Calculated properties

1. At2Br (C2), isolated sheet, 1 ML: HSE06+D3(BJ) ionization potential 6.5 eV
2. (010) Ag2Zn2TeO6 surface (C2/m), film thickness 13.8 Å: N12-SX ionization potential 5.6 eV
3. AsS2 (C2), isolated sheet, 3L: r2SCAN+D3(BJ) ionization potential 5.7 eV
4. (110) NaAg2Cl3 surface (I4/mmm), film thickness 11.0 Å: r2SCAN+rVV10 ionization potential 5.7 eV
5. InCrS3, neutral S vacancy (VS) (next to 1 Cr and 2 In) in a sheet, 20 atoms/cell: r2SCAN+rVV10 (remark: doubtful) ionization potential 6.2 eV
6. (11-20) strontium tin oxide surface (R-3c), film thickness 5.8 Å: HSE06 hybrid DFT ionization potential 6.5 eV [expt.: SrSnO3 (Pnma): ionisation energy = 8.024 eV (film, 11 nm, in situ UPS)]
7. (110) In2AlAs3 surface (Cmc2_1), film thickness 12.4 Å: r2SCAN meta-GGA ionization potential 5.4 eV
8. MgPb3S2Se2 (R-3m), (10-10) surface, 5.9 Å film: DFT (PBEsol) ionization potential 4.8 eV
9. (010) SnGeSeTe surface (Cc), film thickness 8.4 Å: DFT-LDA ionization potential 4.8 eV
10. (10-10) KFeMo2O8 surface (P-3m1), film thickness 14.8 Å: LDA+U ionization potential 5.4 eV
11. Nb3ReSe8 (Cm), isolated sheet, 1 ML: HSEsol (remark: doubtful: this k-mesh is coarse for a metal) ionization potential 5.8 eV
12. Cs2IrCl4Br2 (I4/mmm), (100) surface, 14.8 Å film: HSE12 (remark: doubtful: this k-mesh is coarse for a metal) ionization potential 7.4 eV
13. CdHg3ZnTe5 (R3m), (11-20) surface, 4.5 Å film: DFT (PBEsol) ionization potential 5.1 eV
14. WMo2Se4Te2, S on the Se site (SSe) (site 2 of 4) in a sheet, 1 of 12 replaced: r2SCAN meta-GGA (remark: doubtful) ionization potential 5.6 eV
15. (110) strontium fluorotitanate surface (Fm-3m), film thickness 9.1 Å: r2SCAN meta-GGA ionization potential 8.3 eV
16. PbFe2HfO6 (Pmn21), (010) surface, 11.1 Å film: MS-B86bl (remark: not the ground state) ionization potential 4.9 eV
17. barium aluminum sulfide, film, in (100) orientation,, ~8 Å thick, indexed on the ordered crystal's axes, outermost S replaced by Te: TASK ionization potential 6.2 eV
18. (100) RbKCaH4 surface (I4mm), film thickness 8.8 Å: DFT (PBEsol) ionization potential 4.0 eV
19. (010) Mg2HgSe3 surface (Cc), film thickness 6.4 Å: DFT-LDA ionization potential 6.1 eV
20. (100) Pd2Te2SeS surface (P2_1), film thickness 6.1 Å: DFT (PBEsol) ionization potential 5.0 eV
21. Cs4BeP2 (R-3m), (11-20) surface, 6.0 Å film: r2SCAN+SOC ionization potential 1.6 eV
22. (001) AlSiP3 surface (Pnma), film thickness 6.1 Å: r2SCAN meta-GGA ionization potential 5.3 eV
23. (100) RaCd2P2 surface (I4/mmm), film thickness 8.5 Å: HSE06 hybrid DFT ionization potential 3.8 eV
24. (100) SrCuSF surface (P4/nmm), film thickness 9.7 Å: HSE06 hybrid DFT ionization potential 4.5 eV